Formula & Symmetry & Case & Functional & Remark & Result & experimental value \\
\hline
CdGeP₂ chalcopyrite & - & - & optB88-vdW & - & atomic volume 23.6 Å³/atom & volume 22.15 Å³/atom (diffraction) \\
rock-salt InAs & Fm-3m & at 3 GPa & DFT (PBEsol) & - & electronic DOS in a window of about ±0.2 eV centered on the Fermi energy 0.539 states/eV per atom; mean carrier speed at the Fermi energy 8.688 10⁵ m/s & - \\
V6SnSi & Pm-3 & - & hybrid DFT (HSE06) & - & computed E_g 0.00 eV & - \\
Hf2STe3 & C2/m & +1% biaxial strain in the (100) plane & r²SCAN+D3(BJ) & - & strain perpendicular to the (100) plane -0.645 % & - \\
InS & P6₃/mmc & external pressure of 2 GPa & DFT (LDA) & - & effective mass of electrons 0.12 m_0 & InS (orthorhombic, Pnnm) at ambient pressure: electron mass 0.4 m_e \\
In₅GaS₈ & I4̄ & - & DFT (PBEsol) & - & electronic DOS in a window of about ±0.4 eV centered on the Fermi energy 0.245 states/eV per atom & - \\
Mo₂Au & I4/mmm & external pressure of 10 GPa & mBEEF & - & electronic DOS in a window of about ±0.2 eV centered on the Fermi energy 0.629 states/eV per atom; mean carrier speed at the Fermi energy 6.034 10⁵ m/s & - \\
Y3ScO6 & R3 & -0.8% uniaxial strain along [0001] & hybrid DFT (HSE06) & - & average transverse strain 0.181 % & - \\
AgYS₂ & Amm2 & - & DFT (PBEsol) & - & computed E_g 1.35 eV & - \\
BaIn₂O₄ & P2₁/m & (100) biaxial strain, ε = -0.8% & hybrid DFT (HSE06) & - & computed E_g 3.73 eV & unstrained BaIn2O4 (monoclinic, P21/c): band gap 2.8 eV (powder, diffuse reflectance) \\
YScSe & P4/nmm & - & SG4 & - & c33 149.6 GPa; c44 56.35 GPa; ν (Hill average) 0.244; longitudinal acoustic velocity (polycrystalline average) 5.102 km/s; S-wave velocity of the polycrystalline material 2.967 km/s; Debye temperature Θ_D from the average sound velocity 354.9 K & - \\
Rb4Al5In & Imm2 & +2% biaxial strain in the (001) plane, other dimensions held & MACE-MPA-0 (machine-learned potential) & - & strain energy E_s 3.280 meV per atom; average in-plane stress (σ_xx + σ_yy)/2 (tensile > 0) 0.752 GPa & - \\
AgNCO & P2₁/m & - & HSE06+D3 & - & computed E_g 4.48 eV & - \\
C₆H₆N₂O₂Te & P1̄ & external pressure of 2 GPa & r²SCAN+D3(BJ) & doubtful & effective mass of electrons 2.42 m_0 & - \\
CsMgIrCl₆ & P312 & - & PET-MAD-S 1.6 (machine-learned potential) & - & lowest Γ-point phonon frequency excluding acoustic modes (imaginary reported as negative) 47.50 cm-1 & - \\
ZrIrNiSn & R3m & +1.2% uniaxial strain along [11-20] & vdW-DF-cx & - & electronic DOS in a window of about ±0.2 eV centered on the Fermi energy 0.771 states/eV per atom; mean carrier speed at the Fermi energy 3.004 10⁵ m/s & - \\
SNF & P4̄2₁c & external pressure of 3 GPa & evGW0@r²SCAN & - & lowest photon energy hν with α ≥ 10 μm⁻¹ 6.684 eV; reflectivity R(λ = 589 nm) 8.740 %; index of refraction at 589 nm 1.839; 589 nm extinction coefficient 0.000; index of refraction at 193 nm 2.402; 193 nm extinction coefficient 0.051 & - \\
NbSn2 & Fddd & - & DFT (r2SCAN) & - & mass density 8.117 g cm⁻³; mean nearest-neighbour distance 2.891 Å; a-axis length 5.703 Å; b lattice parameter 9.871 Å; c-axis length 19.21 Å; mean distance d_avg of the 10 nearest atoms from the Nb site 2.921 Å & density 8.08 g/cm³, a = 5.626, b = 9.874, c = 19.116 Å (diffraction, on the paper's own axes) \\
Rb₂ReF₆ & P3̄m1 & cell parameters taken from K₂ReF₆ & SevenNet-0+D3(BJ) (machine-learned potential) & - & c44 19.68 GPa; ν (Hill average) 0.332; longitudinal acoustic velocity (polycrystalline average) 3.619 km/s; S-wave velocity of the polycrystalline material 1.813 km/s; Debye temperature Θ_D from the average sound velocity 243.9 K & - \\
Pb₅HgSe₃Te₃ & P3m1 & - & EV93 & - & computed E_g 0.61 eV & - \\
CaAuBi & P6₃/mmc & - & rMS-RPBEl & - & E_form -0.68 eV/atom & - \\
Cd₂MgSe₃ & Immm & - & hybrid DFT (HSE06) & - & computed E_g 0.75 eV & - \\
MnFe₂PtPd₂ & P4mm & cell parameters taken from MnFe₂PtNi₂ & HSE03 & - & electronic DOS in a window of about ±0.4 eV centered on the Fermi energy 0.389 states/eV per atom; maximum site-projected spin moment 4.084 Bohr magnetons & - \\
Ga₃BP₄ & Amm2 & - & SCAN+rVV10 & - & E_form -0.29 eV/atom & - \\
MgZrIrAl & F-43m & - & rSCAN & - & directionally averaged hole effective mass (harmonic mean) 0.604 m_0 & - \\
Pb₂CdSnTe₄ & Imma & Imma chemical order, 62% hetero-pairs & BEEF-vdW & doubtful: it includes the strain energy of another functional's geometry & E_form -0.34 eV/atom & - \\
TiFe₂Ga & Fm3̄m & - & DFT (r2SCAN) & doubtful & magnetic moment 0.90 μB per atom & - \\
TiCu₃Al₈ & C222 & external pressure of 12 GPa & DFT (r2SCAN) & - & computed E_g 0.00 eV & - \\
W2Mo2S5Te3 & P3m1 & - & PBEsol+DMFT & - & computed E_g 0.00 eV & - \\
PbCdS₂ & I4̄2d & cell parameters taken from PbZnS₂ & DFT (PBEsol) & doubtful & directionally averaged hole effective mass (harmonic mean) 1.488 m_0 & - \\
Hg₃S₂Te & P6₃mc & - & DFT (LDA) & - & computed E_g 0.00 eV & - \\
ZnAuSb & P6₃mc & - & MACE-MPA-0 (machine-learned potential) & without LO-TO splitting & ω_max(Γ) 125 cm-1 & - \\